compound & symmetry & case & functional & remark & result & experiment \\
\hline
tetragonal zircon bismuth vanadate & I41/amd, No. 141 & biaxial ε_∥ = +1.2%, (001) plane & AM05 & - & calculated minimum vertical band gap 2.692 eV & - \\
Cr4BC & P4/mbm, No. 127 & - & r2SCAN meta-GGA & - & average DOS within approximately ±0.4 eV of the Fermi level 0.776 states/eV per atom; polycrystalline shear modulus in the Voigt-Reuss-Hill approximation 177.3 GPa; Hill Young's modulus E_H 450.2 GPa; elastic stiffness c11 565.8 GPa; elastic stiffness c12 196.4 GPa; elastic stiffness c13 225.1 GPa & - \\
GeSn10C3 & R3m, No. 160 & - & DFT-LDA & - & calculated band-gap energy 0.00 eV & - \\
Sr2UMnO6 & Fm-3m & - & SevenNet-l3i5 (machine-learned potential) & without LO-TO splitting & maximum zone-center phonon frequency (no LO-TO splitting) 738 1/cm & - \\
PbGeSeO6 & P312 & - & r2SCAN meta-GGA & - & orientationally averaged effective hole mass (harmonic average) 0.603 m₀; polycrystalline shear modulus in the Voigt-Reuss-Hill approximation 58.02 GPa; Hill Young's modulus E_H 150.8 GPa; elastic stiffness c11 271.2 GPa; elastic stiffness c12 115.2 GPa & - \\
Hg3SSe2 & P3m1, No. 156 & uniaxial [0001] strain of +1% & HSE06 hybrid DFT & - & calculated band-gap energy 0.00 eV & - \\
FePdS2 & P-6m2 & - & DFT (PBEsol) & - & average volume per atom 14.7 Å^3/atom & - \\
Ta2BaS6 & C2/m, No. 12 & biaxial ε_∥ = -1%, (100) plane & HSE06 hybrid DFT & - & calculated minimum vertical band gap 2.179 eV; orientationally averaged effective hole mass (harmonic average) 0.575 m₀; ΔE vs. the undeformed cell 1.578 meV atom⁻¹; mean in-plane stress σ_∥ (positive = tensile) -0.870 GPa & - \\
In2IrLa & Cmcm, No. 63 & - & r2SCAN meta-GGA & - & average DOS within approximately ±0.2 eV of the Fermi level 0.588 states/eV per atom & - \\
Pt4FePd3 & P4/mmm, No. 123 & - & PET-OMat-S (machine-learned potential) & - & polycrystalline shear modulus in the Voigt-Reuss-Hill approximation 54.78 GPa; Hill Young's modulus E_H 149.6 GPa; elastic stiffness c11 297.1 GPa; elastic stiffness c12 105.3 GPa; elastic stiffness c13 157.4 GPa; elastic stiffness c33 232.0 GPa & - \\
HfZr2VS8 & C222 & - & HSEsol & - & largest single-site spin moment (m_max) 1.278 μB & - \\
ordered Mg0.25Cd0.75Te & I-42m, No. 121 & biaxial ε_∥ = -1.5%, (110) plane & DFT (PBEsol) & - & effective mass of electrons 0.09 m₀ & - \\
Na6Cs3SbAs2O12 & I222, No. 23 & - & M05-2X & - & calculated minimum vertical band gap 7.790 eV & - \\
4H-zinc sulfide & - & - & GLLB-SC & - & effective mass of electrons 0.20 m₀ & ZnS (F-43m): electron mass 0.2 m_e (infrared cyclotron resonance in pulsed fields) \\
ordered TiW0.5Mo0.5S4 & Pmm2, No. 25 & - & rev-vdW-DF2 & doubtful & absorption index k at 589 nm 0.647 & - \\
NiLa4O8 & Cmmm, No. 65 & +1% axial strain along [001] at fixed cross-section & HSEsol & - & calculated minimum vertical band gap 2.073 eV & - \\
Sc4SbS2 & Cmcm & -4.5% biaxial strain in the (001) plane & vdW-DF-cx & - & average DOS within approximately ±0.4 eV of the Fermi level 0.581 states/eV per atom & - \\
NiAs-type titanium monotelluride & P63/mmc, No. 194 & at 1.5 GPa & r2SCAN meta-GGA & - & lattice parameter along the a axis 3.677 Å; unit-cell parameter c 7.168 Å; crystallographic density D_x 6.942 g/cm^3; avg. NN distance r_NN 2.778 Å; shortest Ti–X distance (X in the first shell) 2.778 Å; distance from titanium to the furthest atom in its first coordination sphere 2.778 Å & TiTe (hP4, P63/mmc) at ambient pressure: a = 3.84 Å \\
Ga2Ca3O6 & R-3c, No. 167 & - & SevenNet-0+D3(BJ) (machine-learned potential) & - & elastic stiffness c44 23.24 GPa; Hill-averaged Poisson ratio 0.392 & - \\
LaFe2BiO6 & R-3 & - & r2SCAN meta-GGA & not the ground state & net magnetization 1.00 μB per atom & - \\
NiFe3Co4 & P-4m2, No. 115 & at 3 GPa & r2SCAN meta-GGA & - & average DOS within approximately ±0.2 eV of the Fermi level 0.579 states/eV per atom; spin polarization near the Fermi level -48.46 %; largest single-site spin moment (m_max) 2.978 μB; orbital contribution to the magnetic moment of the most magnetic element 0.051 μB & - \\
Ir4Mg2SrSi4 & I-42m, No. 121 & - & sX-LDA & - & average DOS within approximately ±0.4 eV of the Fermi level 0.308 states/eV per atom & - \\
PdNi & Cmcm & spins alternating (100) planes & r2SCAN meta-GGA & - & average volume per atom 13.0 Å^3/atom & - \\
WTe3 & Cmcm & +5.4% shear strain between [001] and [100] & r²SCAN+rVV10 & - & calculated band-gap energy 0.00 eV & - \\